Simulation summary

formula & symmetry & case & observed & method & remark & result \\
\hline
3C-SiC & F-43m & +4.5% shear strain between [001] and [110] & - & GFN1-xTB (tight binding) & - & strain-induced change in total energy 12.61 meV atom⁻¹; shearing stress 7.971 GPa \\
wurtzite-derived magnesium germanium nitride & - & +2% isotropic strain within the (001) plane & - & GGA-PBEsol & - & CBM effective mass 0.23 m_0 \\
rhombohedral AgInSe$_2$ (silver indium selenide) & #166 & +2.4% axial strain in the [1$\bar{1}$00] direction & - & PBEsol+D3 & - & DOS near E$_F$ (about ±0.2 eV) 0.354 states/eV per atom; ⟨v$_F$⟩ 4.795 10⁵ m/s \\
cubic Ru$_3$Ge & #221 & - & - & PET-OMat-S (machine-learned potential) & - & V/N 14.2 Å³ per atom \\
In2PAs & Pmn21 & - & - & r2SCAN+D3(BJ)-ATM & - & enthalpy of formation -0.37 eV per atom \\
CaCuH3 & Pm-3m & - & - & SevenNet-l3i5 (machine-learned potential) & without LO-TO splitting & highest Γ-point phonon frequency 960 cm-1 \\
rhombohedral Zr$_2$Nb$_3$N$_5$ & #166 & - & - & PET-OMAD-S (machine-learned potential) & - & lowest optical-branch frequency at the BZ center (negative for an imaginary mode) 103.6 cm-1 \\
tetragonal Rb$_3$TaO$_8$ & #121 & - & - & HSE06@PBE & - & calculated minimum direct band gap 6.056 eV \\
rhombohedral Fe$_2$CoNi$_2$ & #166 & - & - & MACE-MPA-0 (machine-learned potential) & - & V/N 11.4 Å³ per atom \\
monoclinic AgInW$_2$O$_8$ (silver indium tungstate) & #3 & - & AgInW2O8 (phase not stated): band gap 3.12 eV & r2SCAN meta-GGA & - & calculated E$_{gap}$ 1.55 eV \\
CuZr & Pm-3m & +0.5% uniaxial strain along [110] & - & GGA-PBEsol & - & V/N 16.8 Å³ per atom \\
Na2MoO4 & Fd-3m & +2% biaxial strain in the (001) plane & unstrained Na2MoO4 (Fd-3m): volume 13.50 Å³/atom (298 K, diffraction) & CHGNet 0.3.0 (machine-learned potential) & - & V/N 14.5 Å³ per atom \\
orthorhombic PtNi$_3$ & #47 & +1.6% axial strain in the [010] direction & - & WC & - & DOS near E$_F$ (about ±0.2 eV) 1.573 states/eV per atom; spin polarisation near the Fermi level -72.51 %; highest spin magnetic moment among all atomic sites 0.698 μB \\
tetragonal BaPd$_2$As$_2$ & #123 & - & - & GGA-PBE & - & V/N 22.9 Å³ per atom \\
cubic PtIrSi & #216 & in the PtNiSi lattice & - & GGA-PBE & - & DOS near E$_F$ (about ±0.2 eV) 0.703 states/eV per atom; ⟨v$_F$⟩ 3.769 10⁵ m/s \\
tetragonal InBAs$_2$ & #115 & - & - & PET-OMAD-S (machine-learned potential) & - & Voigt–Reuss–Hill shear modulus 37.72 GPa; Hill-averaged Young's modulus 97.76 GPa; second-order elastic constant C$_{11}$ 116.7 GPa; second-order elastic constant C$_{12}$ 54.11 GPa; second-order elastic constant C$_{13}$ 59.42 GPa; second-order elastic constant C$_{33}$ 143.5 GPa \\
CdSb & P4/mmm & on the lattice of InSb & - & r2SCAN meta-GGA & doubtful & ⟨v$_F$⟩ 9.992 10⁵ m/s \\
monoclinic SnPbGeSi$_3$N$_8$ & #6 & -2% isotropic strain within the (001) plane & - & GGA-PBE & - & strain-induced change in total energy 7.915 meV atom⁻¹; half-trace of the in-plane stress tensor (compression negative) -4.978 GPa \\
hexagonal AlB$_7$P$_8$ & #187 & at 6 GPa & - & rev-vdW-DF2 & - & calculated E$_{gap}$ 0.00 eV \\
CuPt-ordered InGaSb2 & R3m & -2.4% biaxial strain in the (0001) plane, other dimensions held & - & GGA-PBE & - & strain-induced change in total energy 13.96 meV atom⁻¹; half-trace of the in-plane stress tensor (compression negative) -2.715 GPa \\
orthorhombic Pb$_2$BiTaO$_6$ & #25 & - & - & vdW-DF-cx & doubtful & direction-averaged hole mass m$_h$ (harmonic mean) 1.323 m_0 \\
InGaAl₂Sb₄ & #115 & uniaxial strain ∥ [110]: -2% & - & GGA-PBE & - & V/N 31.4 Å³ per atom \\
VSe$_2$ (vanadium diselenide) & - & isolated sheet & - & AM05 & doubtful & magnetization M 0.14 μ_B/atom \\
CoNiO2 & P2/m & - & - & DFT-LDA & doubtful: it includes the strain energy of another functional's geometry & enthalpy of formation -0.81 eV per atom \\